Crystal & Space group & System & Method & Remark & Result & expt. \\
\hline
Hf6NO & R-3, rhombohedral & - & SevenNet-0 (machine-learned potential) & - & formation energy per atom -1.10 eV/atom & - \\
Zr2BN & Cmcm & - & DFT-HSE06 & - & formation energy per atom -1.35 eV/atom & - \\
C10H24N2NiO6 & C2, monoclinic & at 4 GPa & r2SCAN+rVV10 & - & a-axis lattice constant 9.258 Å; b 5.659 Å; lattice constant c 12.27 Å; mass density 1.790 g/cc; mean NN distance 1.109 Å; shortest Ni–neighbor distance in the first coordination shell 2.023 Å & C10H24N2NiO6 (C2): a = 9.85, b = 6.428, c = 13.097 Å (single crystal, 150 K, single-crystal X-ray diffraction, on the paper's own axes) \\
Ca3Au2AgTl3 & P-62m, hexagonal & +3% biaxial (0001) strain at constant perpendicular cell length & TM & doubtful & N(E) within ~0.2 eV of E_F 0.545 states/eV per atom & - \\